[DFT-r2SCAN] Cs4AuLiAs2 (C2/m): lowest optical-branch frequency at the BZ center (negative for an imaginary mode) = 36.34 cm-1, ε∞ (isotropic average) = 6.066, long-wavelength refractive index n∞ averaged over polarisation directions = 2.463
[DFT-r2SCAN] InAlN2 (R-3m), +1.6% biaxial (11-20) strain at constant perpendicular cell length: E(ε) − E(0) = 8.517 meV per atom, average of the two in-plane principal stresses (tension taken as positive) = 8.234 GPa
[vdW-DF-cx] Au5Al3 (Cmmm): DOS within ~0.2 eV of EF = 0.230 states/eV per atom
[RPA@r2SCAN] strontium oxide (P6_3/mmc), B4-type starting model: energy relative to the rock-salt phase = 96.80 meV per atom
[PET-OMat-S (machine-learned potential)] Hf3VC2Si2 (P3m1): Hill shear modulus = 103.2 GPa, polycrystalline Young's modulus (Hill) = 256.2 GPa, stiffness matrix element C11 = 271.6 GPa, stiffness matrix element C12 = 98.45 GPa, stiffness matrix element C13 = 113.0 GPa, stiffness matrix element C33 = 298.6 GPa
[HISS] MoIn4 (Im-3m): volume = 25 Å^3/atom
[DFT-HSE06] MgHg2Zn2Se5 (I-4m2): computed direct gap Eg,dir = 1.389 eV
[DFT-r2SCAN] Sr4SeS3 (Pm-3m): isotropic average of the lattice thermal conductivity tensor at 300 K = 9.243 W m⁻¹ K⁻¹, average lattice thermal conductivity of the isotopically pure crystal at 300 K = 9.363 W m⁻¹ K⁻¹
[MACE-MPA-0 (machine-learned potential)] LaYRh2 (Pm): highest zone-center phonon frequency of the computed cell = 150.3 cm-1, energy of mixing ΔE_mix (reference states: LaRh and YRh, both in space group Cmcm) = 4.324 meV per atom
[DFT-PBEsol] InB4PSbAs3 (P1): direction-averaged hole mass mh (harmonic mean) = 0.242 m0, Hill shear modulus = 84.33 GPa, polycrystalline Young's modulus (Hill) = 201.8 GPa, highest zone-center phonon frequency of the computed cell = 661.8 cm-1, energy of mixing ΔE_mix (reference states: InB4PSb4 and InB4PAs4, both in space group I-4) = 17.95 meV per atom, Poisson's ratio (Hill) = 0.196
[PET-OMat-S (machine-learned potential)] Hf2ZnGa (Amm2): Hill shear modulus = 61.33 GPa, polycrystalline Young's modulus (Hill) = 155.9 GPa, Poisson's ratio (Hill) = 0.271, polycrystalline longitudinal elastic wave velocity vl = 4.206 km/s, shear sound speed (polycrystalline) = 2.357 km/s, ΘD (elastic) = 295.3 K
[SCAN] A15 V3Pb: volume = 15 Å^3/atom [experimental value: volume = 15.04 Å³/atom (diffraction)]